Calculated properties

Formula, Space group, Functional, Remark, Result, experimental value
B1 NbC, -, r²SCAN, -, "D(E) averaged from about 0.4 eV below to about 0.4 eV above EF 0.353 states/eV per atom; orientationally averaged unscreened plasma frequency 7.662 eV; bulk resistivity × MFP, directional mean 7.162 10⁻¹⁶ Ω m²", -
L12 Zr₃Al, -, PBEsol, -, "D(E) averaged from about 0.4 eV below to about 0.4 eV above EF 0.831 states/eV per atom; Voigt–Reuss–Hill shear modulus 57.76 GPa; Hill-averaged Young's modulus 146.7 GPa; highest Γ-point phonon frequency of the simulation cell 259.5 cm⁻¹; mixing enthalpy (reference states: Zr and Al, both in space group Fm-3m) -343.9 meV atom⁻¹; VRH Poisson's ratio 0.270", Young's modulus = 135 GPa (L1_2)
fcc Cd, -, r²SCAN, doubtful, D(E) averaged from about 0.4 eV below to about 0.4 eV above EF 0.360 states/eV per atom, -
zirconium scandium nickel silicide (ZrScNi₄Si₄), Cmmm, PBEsol, -, "D(E) averaged from about 0.4 eV below to about 0.4 eV above EF 0.620 states/eV per atom; Voigt–Reuss–Hill shear modulus 78.92 GPa; Hill-averaged Young's modulus 205.3 GPa; highest Γ-point phonon frequency of the simulation cell 494.2 cm⁻¹; E_mix (ref. ScNi₂Si₂ and ZrNi₂Si₂, both I4/mmm) -1.006 meV atom⁻¹; VRH Poisson's ratio 0.301", -
face-centered cubic Ti, -, AM05, -, "D(E) averaged from about 0.4 eV below to about 0.4 eV above EF 1.633 states/eV per atom; orientationally averaged unscreened plasma frequency 5.954 eV; bulk resistivity × MFP, directional mean 5.354 10⁻¹⁶ Ω m²", Ti (P63/mmc): plasma energy = 2.52 eV (Drude fit by eye to infrared optical constants)
AlB2-type TiB2, P6/mmm, r²SCAN, -, D(E) averaged from about 0.4 eV below to about 0.4 eV above EF 0.118 states/eV per atom, -
Ta-V compound TaV, Pm-3m, PBEsol, -, "D(E) averaged from about 0.4 eV below to about 0.4 eV above EF 1.525 states/eV per atom; highest Γ-point phonon frequency of the simulation cell 231.9 cm⁻¹; mixing enthalpy (reference states: V and Ta, both in space group Im-3m) 24.73 meV atom⁻¹", -
lanthanum lutetium sulfide (LaLuS₂), P4/mmm, r2SCAN+rVV10, -, D(E) averaged from about 0.4 eV below to about 0.4 eV above EF 0.472 states/eV per atom, -
TaMo2B6, R-3m, PBE, -, D(E) averaged from about 0.4 eV below to about 0.4 eV above EF 0.374 states/eV per atom, -
cubic TaC, -, r²SCAN, -, "D(E) averaged from about 0.4 eV below to about 0.4 eV above EF 0.301 states/eV per atom; orientationally averaged unscreened plasma frequency 8.436 eV; bulk resistivity × MFP, directional mean 7.005 10⁻¹⁶ Ω m²", plasma energy = 7.9 eV (fit to optical phase data)
ordered Hf₀.₇₅Zr₀.₂₅N, Pm-3m, PBEsol, -, "D(E) averaged from about 0.4 eV below to about 0.4 eV above EF 0.302 states/eV per atom; Voigt–Reuss–Hill shear modulus 170.8 GPa; Hill-averaged Young's modulus 427.6 GPa; highest Γ-point phonon frequency of the simulation cell 537.8 cm⁻¹; E_mix (ref. ZrN and HfN, both Fm-3m) 2.141 meV atom⁻¹; VRH Poisson's ratio 0.252", -
Y-Tl compound YTl, R-3m, LAK, -, D(E) averaged from about 0.4 eV below to about 0.4 eV above EF 0.561 states/eV per atom, -